Relaxed structures from a DFT study of Nb on Y's site in Y2O3 (Ia-3)

They can include metastable forms and reference structures, such as a clean host or a free molecule. Learned potentials proposed many of the starting structures, and made any amorphous part.

A periodic cell (NbO48Y31, charge -4, atomic moments summing to 1.1 μB), relaxed in r2SCAN with forces of up to 0.11 eV/Å left:
80
Lattice="0 0 -10.6087 0 10.6087 0 10.6087 0 0" pbc="T T T"
Y 2.507 2.87 -10.487
Y 7.911 7.707 -10.523
Y 5.381 10.514 -10.541
Nb 0.19 0.234 -10.415
O 9.295 9.305 -9.672
O 3.961 1.38 -9.628
O 6.799 3.917 -9.565
O 1.506 6.695 -9.515
O 4.177 9.106 -9.254
O 9.409 1.522 -9.219
O 0.967 3.96 -9.219
O 6.293 6.695 -9.216
O 6.689 1.092 -9.106
O 3.894 4.225 -9.092
O 9.208 6.394 -9.125
O 1.389 9.456 -9.115
Y 5.311 2.644 -8.315
Y 0.008 7.974 -8.327
Y 2.882 0.097 -8.118
Y 8.271 10.517 -8.066
Y 2.294 5.312 -7.964
Y 7.62 5.298 -7.972
Y 0.1 2.497 -7.743
Y 5.358 8.055 -7.684
O 9.22 4.246 -6.823
O 3.938 6.349 -6.806
O 1.405 0.965 -6.67
O 4.244 1.522 -6.694
O 6.346 3.82 -6.679
O 1.033 6.788 -6.692
O 9.553 9.079 -6.688
O 6.696 9.62 -6.692
O 1.498 3.886 -6.374
O 9.127 1.339 -6.35
O 6.811 6.696 -6.342
O 3.818 9.235 -6.346
Y 5.275 0 -5.313
Y 2.637 2.299 -5.292
Y 7.985 2.971 -5.344
Y 5.285 5.314 -5.309
Y 10.598 5.27 -5.344
Y 2.659 7.606 -5.34
Y 7.965 8.306 -5.279
Y 10.592 10.579 -5.295
O 6.8 1.386 -4.259
O 3.799 3.939 -4.263
O 9.133 6.667 -4.258
O 1.497 9.188 -4.244
O 1.013 1.48 -3.933
O 9.557 3.789 -3.937
O 1.383 6.281 -3.916
O 4.253 6.803 -3.919
O 6.341 9.116 -3.924
O 3.921 1.061 -3.811
O 6.676 4.266 -3.818
O 9.237 9.549 -3.794
Y 5.281 2.664 -2.974
Y 0.081 7.912 -2.893
Y 7.654 0.007 -2.638
Y 8.288 5.321 -2.644
Y 2.925 5.353 -2.562
Y 2.302 10.599 -2.649
Y 10.602 2.61 -2.277
Y 5.311 7.942 -2.304
O 1.362 4.188 -1.48
O 6.67 6.329 -1.483
O 3.934 9.539 -1.522
O 9.259 1.039 -1.44
O 6.364 1.474 -1.389
O 4.248 3.799 -1.379
O 9.458 6.844 -1.385
O 0.964 9.312 -1.321
O 1.562 1.388 -1.182
O 9.106 3.958 -1.065
O 6.815 9.214 -1.136
O 3.895 6.681 -1
Y 0.052 5.411 -0.081
Y 2.551 8.281 -0.093
Y 7.963 2.314 -0.018
Y 5.282 5.261 -0.002

A periodic cell (NbO48Y31, charge -4, atomic moments summing to 2.8 μB), relaxed in r2SCAN:
80
Lattice="0 0 -10.6087 0 10.6087 0 10.6087 0 0" pbc="T T T"
Nb 0.183 0.196 -10.45
Y 2.511 2.877 -10.481
Y 7.905 7.703 -10.52
Y 5.388 10.511 -10.537
O 3.963 1.377 -9.64
O 6.801 3.917 -9.567
O 9.278 9.292 -9.64
O 1.506 6.696 -9.514
O 4.175 9.107 -9.252
O 9.423 1.52 -9.213
O 0.953 3.967 -9.226
O 6.293 6.692 -9.214
O 6.691 1.096 -9.104
O 3.895 4.232 -9.096
O 9.207 6.391 -9.125
O 1.386 9.455 -9.105
Y 5.307 2.644 -8.319
Y 0.005 7.969 -8.321
Y 2.885 0.102 -8.113
Y 8.272 10.52 -8.057
Y 2.291 5.308 -7.964
Y 7.618 5.296 -7.972
Y 0.107 2.502 -7.738
Y 5.355 8.054 -7.683
O 9.219 4.246 -6.823
O 3.936 6.348 -6.808
O 1.399 0.953 -6.664
O 4.25 1.519 -6.694
O 6.342 3.819 -6.68
O 1.034 6.787 -6.69
O 9.552 9.076 -6.682
O 6.695 9.615 -6.691
O 1.497 3.888 -6.368
O 9.127 1.34 -6.346
O 6.81 6.694 -6.342
O 3.817 9.238 -6.347
Y 2.638 2.296 -5.296
Y 7.982 2.973 -5.346
Y 5.284 5.313 -5.31
Y 10.596 5.271 -5.346
Y 2.661 7.609 -5.341
Y 7.963 8.304 -5.276
Y 5.276 10.608 -5.312
Y 10.587 10.578 -5.289
O 6.8 1.387 -4.26
O 3.799 3.938 -4.263
O 9.133 6.666 -4.258
O 1.499 9.19 -4.245
O 1.012 1.483 -3.934
O 9.553 3.793 -3.94
O 1.386 6.278 -3.922
O 4.253 6.804 -3.92
O 6.341 9.117 -3.923
O 3.922 1.061 -3.81
O 6.674 4.268 -3.818
O 9.237 9.544 -3.789
Y 5.282 2.663 -2.972
Y 0.086 7.904 -2.898
Y 7.655 0.009 -2.64
Y 8.285 5.323 -2.644
Y 2.927 5.356 -2.561
Y 2.301 10.604 -2.646
Y 10.603 2.624 -2.29
Y 5.31 7.944 -2.305
O 9.263 1.055 -1.454
O 1.362 4.195 -1.481
O 6.668 6.331 -1.483
O 3.935 9.541 -1.521
O 6.371 1.476 -1.387
O 4.247 3.801 -1.379
O 9.452 6.851 -1.386
O 0.98 9.291 -1.339
O 1.553 1.405 -1.186
O 9.108 3.961 -1.066
O 6.82 9.215 -1.139
O 3.897 6.683 -0.999
Y 0.053 5.42 -0.087
Y 2.553 8.281 -0.089
Y 7.972 2.313 -0.011
Y 5.284 5.26 -0.004

A periodic cell (NbO48Y31, charge -3, atomic moments summing to 1.1 μB), relaxed in r2SCAN with forces of up to 0.22 eV/Å left:
80
Lattice="0 0 -10.6087 0 10.6087 0 10.6087 0 0" pbc="T T T"
Nb 0.2 0.162 -10.456
Y 2.522 2.87 -10.464
Y 7.91 7.706 -10.513
Y 5.426 10.516 -10.536
O 9.308 9.274 -9.663
O 3.985 1.379 -9.641
O 6.798 3.918 -9.582
O 1.495 6.68 -9.588
O 9.464 1.5 -9.227
O 0.957 3.953 -9.204
O 6.281 6.69 -9.224
O 4.195 9.13 -9.234
O 6.711 1.101 -9.093
O 3.896 4.24 -9.105
O 9.196 6.369 -9.113
O 1.406 9.45 -9.065
Y 5.315 2.651 -8.318
Y 0.009 7.958 -8.327
Y 2.901 0.134 -8.097
Y 8.285 10.51 -8.069
Y 2.303 5.31 -7.96
Y 7.608 5.288 -7.964
Y 0.123 2.494 -7.724
Y 5.378 8.057 -7.675
O 9.24 4.262 -6.806
O 3.944 6.355 -6.813
O 1.408 0.964 -6.655
O 4.261 1.52 -6.692
O 6.361 3.811 -6.68
O 1.052 6.785 -6.679
O 9.563 9.077 -6.691
O 6.704 9.625 -6.693
O 9.139 1.348 -6.361
O 1.514 3.903 -6.347
O 6.812 6.696 -6.349
O 3.826 9.237 -6.341
Y 5.287 0.003 -5.313
Y 2.655 2.289 -5.296
Y 7.998 2.977 -5.339
Y 0.003 5.277 -5.323
Y 5.304 5.307 -5.328
Y 2.678 7.617 -5.33
Y 7.954 8.31 -5.297
Y 10.592 10.592 -5.297
O 6.818 1.383 -4.258
O 3.821 3.924 -4.26
O 9.128 6.679 -4.258
O 1.493 9.2 -4.255
O 1.026 1.485 -3.928
O 9.573 3.804 -3.928
O 4.266 6.783 -3.93
O 6.342 9.113 -3.923
O 3.933 1.053 -3.801
O 6.693 4.269 -3.816
O 1.382 6.334 -3.797
O 9.235 9.543 -3.803
Y 5.317 2.644 -2.98
Y 0.01 7.973 -2.952
Y 7.661 0.009 -2.639
Y 2.993 5.268 -2.625
Y 8.302 5.321 -2.642
Y 2.317 10.588 -2.646
Y 0.006 2.622 -2.287
Y 5.309 7.943 -2.313
O 9.286 1.04 -1.456
O 1.363 4.257 -1.461
O 6.674 6.339 -1.479
O 3.959 9.544 -1.497
O 6.387 1.466 -1.388
O 4.255 3.778 -1.387
O 9.544 6.825 -1.377
O 1.058 9.163 -1.355
O 1.563 1.398 -1.186
O 9.105 3.939 -1.052
O 6.836 9.204 -1.146
O 3.796 6.666 -1.05
Y 7.977 2.29 -0.006
Y 5.274 5.262 -0.009
Y 10.585 5.343 -0.01
Y 2.63 8.323 -0.004

A periodic cell (NbO48Y31, charge -3, atomic moments summing to 2.2 μB), relaxed in r2SCAN:
80
Lattice="0 0 -10.6087 0 10.6087 0 10.6087 0 0" pbc="T T T"
Nb 0.199 0.158 -10.458
Y 2.53 2.878 -10.481
Y 7.912 7.701 -10.521
Y 5.417 10.523 -10.536
O 3.977 1.382 -9.641
O 6.798 3.921 -9.582
O 1.494 6.681 -9.589
O 9.296 9.275 -9.643
O 9.465 1.501 -9.225
O 0.958 3.945 -9.205
O 6.285 6.696 -9.223
O 4.2 9.126 -9.235
O 6.712 1.099 -9.098
O 3.896 4.24 -9.103
O 9.199 6.373 -9.114
O 1.406 9.451 -9.067
Y 5.319 2.647 -8.323
Y 0.012 7.961 -8.322
Y 2.906 0.12 -8.092
Y 8.289 10.518 -8.058
Y 2.299 5.311 -7.964
Y 7.611 5.291 -7.968
Y 0.109 2.503 -7.717
Y 5.367 8.051 -7.671
O 9.237 4.267 -6.805
O 3.94 6.348 -6.81
O 1.408 0.965 -6.662
O 4.259 1.522 -6.694
O 6.359 3.814 -6.683
O 1.052 6.784 -6.678
O 9.562 9.075 -6.686
O 6.705 9.615 -6.699
O 9.137 1.348 -6.353
O 6.811 6.694 -6.351
O 1.517 3.902 -6.348
O 3.826 9.236 -6.336
Y 5.29 0.002 -5.316
Y 2.65 2.285 -5.293
Y 7.997 2.978 -5.341
Y 0.004 5.275 -5.324
Y 5.305 5.309 -5.325
Y 2.675 7.62 -5.328
Y 7.955 8.306 -5.297
Y 10.597 10.592 -5.302
O 6.817 1.384 -4.261
O 3.824 3.922 -4.263
O 9.127 6.677 -4.257
O 1.492 9.203 -4.253
O 1.023 1.482 -3.926
O 9.571 3.804 -3.926
O 4.266 6.782 -3.931
O 6.343 9.112 -3.926
O 3.934 1.049 -3.805
O 6.691 4.268 -3.817
O 1.383 6.331 -3.798
O 9.236 9.543 -3.805
Y 5.316 2.639 -2.976
Y 0.012 7.969 -2.954
Y 7.659 0.008 -2.642
Y 2.992 5.265 -2.625
Y 8.299 5.32 -2.641
Y 2.319 10.591 -2.639
Y 0.008 2.624 -2.286
Y 5.31 7.946 -2.317
O 9.281 1.041 -1.461
O 1.361 4.264 -1.467
O 6.671 6.34 -1.481
O 3.963 9.543 -1.498
O 6.39 1.465 -1.385
O 4.264 3.784 -1.388
O 9.546 6.823 -1.376
O 1.062 9.156 -1.357
O 1.562 1.402 -1.185
O 9.105 3.943 -1.053
O 3.798 6.668 -1.051
O 6.836 9.207 -1.142
Y 7.982 2.296 -0.005
Y 5.275 5.265 -0.006
Y 10.587 5.338 -0.008
Y 2.633 8.323 -0.004

A periodic cell (NbO48Y31, charge -4, atomic moments summing to 1.5 μB), relaxed in r2SCAN with forces of up to 0.11 eV/Å left:
80
Lattice="0 0 -10.6087 0 10.6087 0 10.6087 0 0" pbc="T T T"
Y 7.935 2.324 -10.592
Y 7.957 7.648 -10.597
Y 2.671 8.341 -10.562
Y 5.354 10.601 -10.577
Y 0.175 0.133 -10.486
Y 2.511 2.92 -10.445
O 4.001 1.471 -9.801
O 6.769 3.956 -9.587
O 1.493 6.709 -9.588
O 9.147 9.244 -9.551
O 3.878 4.405 -9.263
O 6.32 6.853 -9.254
O 9.486 1.518 -9.231
O 0.873 3.962 -9.213
O 4.207 9.245 -9.188
O 6.709 1.029 -9.108
O 9.199 6.375 -9.128
O 1.393 9.504 -8.994
Nb 2.738 0.431 -8.325
Y 5.124 2.717 -8.269
Y 0.03 7.934 -8.283
Y 8.309 0.002 -7.967
Y 7.598 5.3 -7.971
Y 2.331 5.154 -7.874
Y 0.184 2.514 -7.708
Y 5.227 8.016 -7.589
O 1.427 0.82 -6.759
O 4.33 1.228 -6.831
O 9.198 4.302 -6.807
O 3.882 6.378 -6.83
O 6.729 9.532 -6.817
O 6.413 3.765 -6.718
O 1.024 6.75 -6.662
O 9.562 9.068 -6.661
O 9.169 1.352 -6.354
O 6.755 6.659 -6.363
O 1.347 3.867 -6.224
O 3.99 9.039 -6.051
Y 2.77 2.298 -5.534
Y 7.989 2.98 -5.359
Y 5.194 5.179 -5.41
Y 10.564 5.282 -5.32
Y 2.652 7.569 -5.282
Y 7.942 8.264 -5.314
Y 0.028 10.584 -5.297
Y 5.318 10.571 -5.348
O 6.851 1.364 -4.265
O 3.775 3.869 -4.207
O 9.094 6.685 -4.239
O 1.489 9.194 -4.227
O 1.03 1.487 -3.979
O 3.962 1.034 -3.876
O 9.523 3.815 -3.927
O 4.25 6.706 -3.913
O 6.404 9.091 -3.913
O 6.662 4.236 -3.85
O 1.344 6.324 -3.76
O 9.246 9.546 -3.799
Y 5.295 2.635 -2.998
Y 0.011 7.968 -2.959
Y 2.338 0.031 -2.704
Y 8.26 5.301 -2.671
Y 7.653 0.006 -2.646
Y 2.993 5.247 -2.62
Y 0.009 2.653 -2.353
Y 5.293 7.948 -2.35
O 9.255 1.083 -1.487
O 1.342 4.268 -1.472
O 6.68 6.373 -1.525
O 3.961 9.572 -1.523
O 6.384 1.481 -1.398
O 4.306 3.823 -1.414
O 9.528 6.833 -1.388
O 1.081 9.146 -1.344
O 1.511 1.421 -1.21
O 9.083 3.958 -1.061
O 3.802 6.718 -1.057
O 6.825 9.224 -1.068
Y 5.284 5.304 -0.038
Y -0.001 5.358 -0.013

A periodic cell (NbO48Y31, charge -3, atomic moments summing to 0.6 μB), relaxed in r2SCAN with forces of up to 0.13 eV/Å left:
80
Lattice="0 0 -10.6087 0 10.6087 0 10.6087 0 0" pbc="T T T"
Y 7.931 2.329 -10.595
Y 7.957 7.643 -10.595
Y 2.687 8.331 -10.581
Y 5.363 10.582 -10.579
Y 0.135 0.125 -10.519
Y 2.516 2.935 -10.454
O 3.908 1.365 -9.746
O 6.762 3.95 -9.581
O 1.499 6.726 -9.581
O 9.158 9.257 -9.559
O 6.324 6.842 -9.251
O 9.493 1.529 -9.233
O 0.886 3.965 -9.215
O 3.879 4.361 -9.248
O 4.222 9.232 -9.193
O 6.691 1.043 -9.104
O 9.214 6.395 -9.111
O 1.433 9.576 -9.065
Nb 2.719 0.468 -8.269
Y 5.136 2.716 -8.261
Y 0.044 7.96 -8.296
Y 8.309 0.013 -7.965
Y 7.605 5.301 -7.969
Y 2.328 5.183 -7.879
Y 0.153 2.553 -7.692
Y 5.229 8.014 -7.592
O 4.266 1.21 -6.857
O 1.444 0.802 -6.781
O 9.214 4.283 -6.818
O 3.885 6.375 -6.832
O 6.731 9.539 -6.822
O 6.415 3.75 -6.722
O 1.026 6.764 -6.672
O 9.573 9.085 -6.673
O 9.183 1.356 -6.354
O 6.76 6.652 -6.36
O 1.361 3.878 -6.243
O 3.989 9.04 -6.055
Y 2.767 2.322 -5.496
Y 5.199 5.179 -5.41
Y 5.315 10.567 -5.353
Y 7.991 2.978 -5.349
Y 10.566 5.293 -5.32
Y 2.658 7.57 -5.278
Y 7.944 8.265 -5.323
Y 0.017 10.576 -5.281
O 6.848 1.363 -4.269
O 3.774 3.869 -4.198
O 9.097 6.688 -4.244
O 1.488 9.197 -4.229
O 1.046 1.494 -3.986
O 3.961 1.038 -3.883
O 9.532 3.816 -3.928
O 4.256 6.697 -3.914
O 6.4 9.093 -3.921
O 6.663 4.236 -3.849
O 1.346 6.32 -3.761
O 9.246 9.552 -3.806
Y 5.298 2.633 -2.993
Y 0.011 7.964 -2.962
Y 2.342 0.026 -2.705
Y 7.645 0.004 -2.652
Y 8.263 5.302 -2.671
Y 2.992 5.247 -2.618
Y 0.012 2.659 -2.35
Y 5.3 7.939 -2.357
O 9.252 1.079 -1.494
O 1.346 4.263 -1.459
O 6.68 6.363 -1.517
O 3.964 9.568 -1.524
O 6.374 1.476 -1.391
O 4.287 3.799 -1.392
O 9.529 6.833 -1.385
O 1.081 9.141 -1.353
O 1.515 1.409 -1.184
O 9.088 3.958 -1.057
O 3.807 6.707 -1.056
O 6.825 9.22 -1.065
Y 5.285 5.301 -0.032
Y 10.603 5.364 -0.012

A periodic cell (NbO48Y31, charge -3, atomic moments summing to 2.1 μB), relaxed in r2SCAN:
80
Lattice="0 0 -10.6087 0 10.6087 0 10.6087 0 0" pbc="T T T"
Y 7.94 2.32 -10.602
Y 7.955 7.638 -10.603
Y 2.668 8.337 -10.571
Y 5.346 10.601 -10.584
Y 0.148 0.115 -10.505
Y 2.54 2.929 -10.497
O 3.99 1.462 -9.748
O 6.772 3.949 -9.579
O 1.499 6.703 -9.578
O 9.147 9.244 -9.561
O 9.497 1.517 -9.235
O 0.93 3.944 -9.217
O 3.88 4.322 -9.216
O 6.32 6.841 -9.248
O 4.205 9.232 -9.198
O 6.706 1.037 -9.105
O 9.205 6.367 -9.129
O 1.383 9.503 -8.995
Nb 2.749 0.363 -8.311
Y 5.203 2.703 -8.276
Y 0.017 7.933 -8.284
Y 7.607 5.306 -7.963
Y 8.31 10.607 -7.968
Y 2.326 5.22 -7.897
Y 0.124 2.545 -7.692
Y 5.234 8.02 -7.592
O 1.423 0.88 -6.773
O 4.252 1.295 -6.835
O 9.224 4.283 -6.817
O 3.888 6.391 -6.834
O 6.721 9.549 -6.819
O 6.428 3.766 -6.712
O 1.027 6.756 -6.665
O 9.56 9.074 -6.668
O 9.161 1.353 -6.356
O 6.758 6.662 -6.363
O 1.393 3.868 -6.3
O 3.972 9.068 -6.08
Y 2.747 2.304 -5.458
Y 5.198 5.186 -5.407
Y 5.306 10.585 -5.363
Y 7.989 2.979 -5.343
Y 10.585 5.276 -5.317
Y 2.658 7.582 -5.282
Y 7.939 8.269 -5.313
Y 0.03 10.583 -5.308
O 6.838 1.369 -4.267
O 9.104 6.679 -4.254
O 3.773 3.877 -4.192
O 1.485 9.199 -4.231
O 1.04 1.495 -3.981
O 3.954 1.042 -3.873
O 9.538 3.812 -3.93
O 4.251 6.714 -3.914
O 6.385 9.104 -3.921
O 6.664 4.237 -3.845
O 1.349 6.323 -3.768
O 9.243 9.551 -3.809
Y 5.299 2.64 -2.991
Y 0.004 7.965 -2.969
Y 2.334 0.019 -2.699
Y 7.643 0.002 -2.654
Y 8.265 5.302 -2.672
Y 2.993 5.26 -2.619
Y 0.007 2.649 -2.346
Y 5.297 7.945 -2.347
O 9.257 1.067 -1.483
O 1.346 4.261 -1.475
O 6.675 6.356 -1.513
O 3.955 9.571 -1.523
O 6.379 1.48 -1.394
O 4.287 3.812 -1.39
O 9.534 6.822 -1.388
O 1.07 9.143 -1.346
O 1.513 1.411 -1.191
O 9.09 3.948 -1.061
O 6.819 9.221 -1.066
O 3.803 6.711 -1.043
Y -0.001 5.343 -0.01
Y 5.276 5.303 -0.018

A periodic cell (NbO96Y63, charge -3, atomic moments summing to 1.1 μB), relaxed in r2SCAN:
160
Lattice="-10.6087 -10.6087 0 -10.6087 0 -10.6087 0 -10.6087 -10.6087" pbc="T T T"
Nb -21.03 -21.067 -21.06
O -11.92 -11.96 -20.25
O -14.919 -14.536 -19.834
O -17.309 -16.982 -19.702
Y -12.94 -10.702 -18.671
Y -13.615 -15.922 -18.576
Y -15.821 -13.199 -18.275
Y -10.504 -8.108 -18.33
O -17.274 -14.854 -17.411
O -16.952 -19.71 -17.3
O -14.856 -17.409 -17.288
O -11.652 -12.139 -17.289
O -14.52 -11.608 -17.299
O -9.201 -9.64 -17.26
O -14.404 -14.534 -16.954
O -12.088 -9.269 -16.965
O -19.701 -17.31 -16.949
Y -13.259 -18.226 -15.906
Y -15.92 -15.913 -15.936
Y -18.551 -13.609 -15.924
Y -13.26 -12.912 -15.913
Y -15.912 -10.604 -15.895
Y -10.628 -10.62 -15.908
Y -7.957 -8.319 -15.905
Y -10.61 -5.334 -15.933
O -14.414 -19.846 -14.872
O -17.393 -17.298 -14.854
O -12.096 -14.548 -14.868
O -14.409 -9.229 -14.862
O -9.111 -12.007 -14.841
O -11.652 -17.415 -14.534
O -16.948 -14.428 -14.536
O -14.874 -12.108 -14.51
O -9.562 -9.13 -14.491
O -11.646 -6.807 -14.531
O -14.534 -16.961 -14.419
O -19.837 -14.873 -14.413
O -9.231 -14.892 -14.412
O -11.99 -11.677 -14.397
O -6.674 -9.577 -14.412
Y -15.899 -18.589 -13.592
Y -10.603 -13.274 -13.605
Y -18.219 -15.917 -13.261
Y -12.915 -15.924 -13.26
Y -13.601 -10.613 -13.266
Y -8.285 -10.623 -13.248
Y -2.954 -10.606 -13.241
Y -12.919 -5.291 -13.245
Y -10.608 -18.602 -12.892
Y -15.914 -13.27 -12.912
Y -5.299 -13.273 -12.926
Y -10.604 -7.96 -12.912
O -11.955 -20.17 -12.069
O -9.253 -16.957 -12.074
O -14.537 -14.882 -12.1
O -17.265 -11.662 -12.118
O -6.67 -11.675 -12.088
O -11.975 -9.576 -12.104
O -9.225 -6.359 -12.098
O -11.669 -14.403 -11.993
O -20.15 -12.075 -11.968
O -9.571 -12.106 -11.982
O -14.838 -9.124 -11.995
O -4.254 -9.149 -11.981
O -6.341 -6.809 -11.982
O -11.652 -3.815 -11.978
O -12.115 -17.273 -11.655
O -6.809 -14.554 -11.654
O -17.407 -14.544 -11.654
O -14.393 -12.002 -11.664
O -3.794 -12.006 -11.738
O -12.1 -6.692 -11.651
O -9.109 -9.241 -11.636
Y -10.612 -15.901 -10.611
Y -13.267 -13.612 -10.605
Y -18.586 -12.901 -10.611
Y -7.957 -12.924 -10.612
Y -15.889 -10.624 -10.614
Y -10.605 -10.616 -10.608
Y -13.252 -8.315 -10.611
Y -2.639 -8.309 -10.612
Y -7.944 -7.63 -10.601
Y -15.937 -5.355 -10.619
Y -10.624 -5.293 -10.611
Y -5.306 -5.304 -10.601
Y -8.086 -18.336 -10.482
Y -5.215 -10.697 -10.529
Y -13.301 -2.909 -10.518
O -9.123 -14.504 -9.563
O -12.105 -11.988 -9.569
O -17.254 -9.213 -9.632
O -6.79 -9.248 -9.556
O -14.412 -6.719 -9.57
O -3.816 -6.661 -9.569
O -9.105 -3.97 -9.583
O -16.941 -12.086 -9.251
O -9.638 -17.269 -9.196
O -14.882 -14.413 -9.23
O -6.425 -12.126 -9.215
O -11.635 -9.121 -9.229
O -1.161 -9.111 -9.224
O -9.568 -6.816 -9.231
O -12 -14.847 -9.113
O -9.251 -11.641 -9.108
O -14.489 -9.584 -9.118
O -3.945 -9.502 -9.095
O -6.69 -6.349 -9.119
O -12.002 -4.271 -9.114
O -9.179 -1.18 -9.064
Y -10.608 -13.266 -8.3
Y -15.905 -7.97 -8.313
Y -5.303 -7.956 -8.3
Y -10.601 -2.65 -8.319
Y -18.318 -10.493 -8.08
Y -8.299 -15.913 -7.953
Y -12.907 -10.617 -7.953
Y -7.613 -10.613 -7.955
Y -8.306 -5.311 -7.959
Y -2.983 -5.317 -7.951
Y -10.604 -7.963 -7.607
Y -5.333 -2.627 -7.619
O -14.531 -11.653 -6.807
O -9.234 -9.574 -6.803
O -11.982 -6.359 -6.798
O -1.369 -6.357 -6.809
O -6.682 -4.27 -6.805
O -9.564 -14.419 -6.679
O -11.652 -12.111 -6.685
O -6.354 -9.111 -6.675
O -4.257 -6.802 -6.68
O -9.557 -3.836 -6.678
O -3.816 -3.927 -6.35
O -6.786 -11.98 -6.344
O -12.102 -9.237 -6.347
O -9.114 -6.695 -6.346
O -6.805 -1.38 -6.348
Y -13.262 -12.925 -5.302
Y -10.603 -10.622 -5.301
Y -7.957 -8.311 -5.296
Y -2.614 -7.639 -5.34
Y -10.606 -5.311 -5.301
Y -5.299 -5.313 -5.302
Y -7.953 -2.993 -5.312
Y -5.324 -0.011 -5.327
O -9.121 -12.002 -4.278
O -6.799 -6.689 -4.265
O -1.492 -3.931 -4.257
O -9.585 -9.12 -3.961
O -4.264 -1.504 -3.951
O -6.352 -3.829 -3.928
O -11.98 -11.66 -3.822
O -6.686 -9.558 -3.804
O -3.92 -6.349 -3.814
Y -10.605 -13.246 -2.951
Y -5.308 -7.957 -2.982
Y -8.306 -10.625 -2.644
Y -7.624 -5.347 -2.62
O -3.935 -4.267 -1.481
O -6.365 -6.834 -1.378
O -9.055 -9.211 -1.184

A periodic cell (NbO48Y31, charge -3, atomic moments summing to 0.5 μB), relaxed in r2SCAN with forces of up to 0.12 eV/Å left:
80
Lattice="0 0 -10.6087 0 10.6087 0 10.6087 0 0" pbc="T T T"
Y 10.555 5.193 -10.561
Y 8.049 2.327 -10.51
O 6.706 3.919 -9.624
O 1.487 6.664 -9.571
O 3.801 1.379 -9.528
O 9.137 9.212 -9.526
O 9.711 1.253 -9.274
O 1.127 3.776 -9.252
O 6.378 6.81 -9.259
O 4.236 9.12 -9.261
O 1.322 9.554 -9.168
O 6.697 1.051 -9.123
O 3.931 4.267 -9.147
O 9.235 6.4 -9.112
Y 5.298 2.653 -8.321
Y 0.003 7.961 -8.3
Y 2.936 0.009 -7.996
Y 7.68 5.203 -8.019
Y 2.325 5.285 -7.989
Y 8.307 10.571 -7.974
Y 10.541 2.694 -7.706
Y 5.314 7.933 -7.654
O 1.343 1.046 -6.797
O 3.94 6.335 -6.813
O 6.682 9.523 -6.836
O 4.242 1.477 -6.732
O 6.358 3.774 -6.695
O 9.238 4.304 -6.686
O 1.076 6.823 -6.687
O 9.569 9.126 -6.662
O 9.072 1.402 -6.452
O 1.484 3.943 -6.384
O 6.815 6.654 -6.365
O 3.794 9.217 -6.403
Y 2.644 2.301 -5.358
Y 5.298 10.601 -5.354
Y 0.02 5.332 -5.295
Y 5.338 5.268 -5.321
Y 2.651 7.65 -5.296
Y 7.963 8.28 -5.317
Y 10.542 0.101 -5.229
Y 8.02 2.948 -5.204
O 6.688 1.372 -4.302
O 3.796 3.918 -4.283
O 9.132 6.712 -4.253
O 1.49 9.269 -4.233
O 4.279 6.797 -3.951
O 6.361 9.123 -3.958
O 3.907 0.983 -3.946
O 1.127 1.544 -3.916
O 9.621 3.928 -3.913
O 6.687 4.259 -3.8
O 1.392 6.403 -3.797
O 9.224 9.507 -3.816
Y 5.22 2.576 -2.96
Y -0.001 8.006 -2.95
Y 7.7 0.085 -2.685
Y 2.986 5.306 -2.659
Y 8.311 5.314 -2.662
Y 2.362 0.105 -2.584
Y 10.511 2.577 -2.36
Y 5.327 7.978 -2.331
O 1.368 4.226 -1.527
O 6.696 6.386 -1.51
O 3.919 9.501 -1.522
O 6.46 1.555 -1.393
O 4.286 3.918 -1.41
O 9.588 6.76 -1.368
O 9.274 0.973 -1.337
O 1.048 9.184 -1.324
O 9.083 3.894 -1.114
O 3.799 6.702 -1.064
O 6.779 9.266 -1.068
O 1.308 1.326 -0.994
Y 5.261 0.095 -0.11
Y 2.676 2.914 -0.112
Y 5.302 5.327 -0.018
Y 7.995 7.673 -0.039
Y 2.645 8.296 -0.012
Nb 10.561 10.533 -0.032

A periodic cell (NbO48Y31, charge -4, net moment 2 μB), relaxed in HSE06:
80
Lattice="0 0 -10.6087 0 10.6087 0 10.6087 0 0" pbc="T T T"
Y 2.511 2.873 -10.48
Y 7.906 7.702 -10.515
Y 5.39 10.509 -10.534
Nb 0.174 0.193 -10.449
O 3.967 1.375 -9.637
O 6.801 3.913 -9.564
O 9.282 9.284 -9.642
O 1.503 6.696 -9.509
O 4.174 9.109 -9.252
O 9.425 1.518 -9.21
O 0.956 3.965 -9.226
O 6.292 6.687 -9.213
O 6.696 1.098 -9.106
O 3.893 4.227 -9.103
O 9.204 6.391 -9.129
O 1.39 9.455 -9.106
Y 5.308 2.645 -8.321
Y 0.002 7.971 -8.325
Y 2.883 0.103 -8.116
Y 8.274 10.517 -8.062
Y 2.29 5.306 -7.962
Y 7.614 5.299 -7.969
Y 0.109 2.499 -7.739
Y 5.362 8.059 -7.684
O 9.215 4.248 -6.816
O 3.934 6.35 -6.803
O 1.398 0.952 -6.664
O 4.247 1.514 -6.698
O 6.346 3.822 -6.681
O 1.036 6.782 -6.693
O 9.551 9.083 -6.684
O 6.696 9.62 -6.687
O 1.491 3.883 -6.372
O 9.13 1.346 -6.348
O 6.806 6.699 -6.343
O 3.823 9.232 -6.35
Y 2.64 2.293 -5.298
Y 7.983 2.979 -5.342
Y 5.282 5.312 -5.311
Y 10.595 5.273 -5.346
Y 2.661 7.604 -5.339
Y 7.964 8.309 -5.279
Y 5.274 10.606 -5.312
Y 10.585 10.583 -5.287
O 6.796 1.389 -4.259
O 3.802 3.935 -4.263
O 9.136 6.671 -4.254
O 1.494 9.187 -4.242
O 1.016 1.48 -3.931
O 9.554 3.797 -3.939
O 1.386 6.277 -3.924
O 4.252 6.801 -3.917
O 6.342 9.12 -3.921
O 3.919 1.062 -3.813
O 6.676 4.269 -3.819
O 9.232 9.545 -3.792
Y 5.282 2.666 -2.98
Y 0.09 7.904 -2.899
Y 7.646 0.011 -2.642
Y 8.29 5.325 -2.643
Y 2.928 5.36 -2.558
Y 2.296 10.601 -2.642
Y 10.601 2.623 -2.284
Y 5.308 7.946 -2.3
O 9.254 1.063 -1.462
O 1.367 4.19 -1.476
O 6.671 6.336 -1.481
O 3.933 9.54 -1.514
O 6.368 1.472 -1.389
O 4.249 3.806 -1.385
O 9.456 6.849 -1.386
O 0.987 9.291 -1.342
O 1.549 1.406 -1.181
O 9.111 3.961 -1.068
O 6.819 9.214 -1.137
O 3.902 6.682 -0.998
Y 0.058 5.42 -0.089
Y 2.551 8.28 -0.092
Y 7.974 2.309 -0.017
Y 5.288 5.259 -0.007
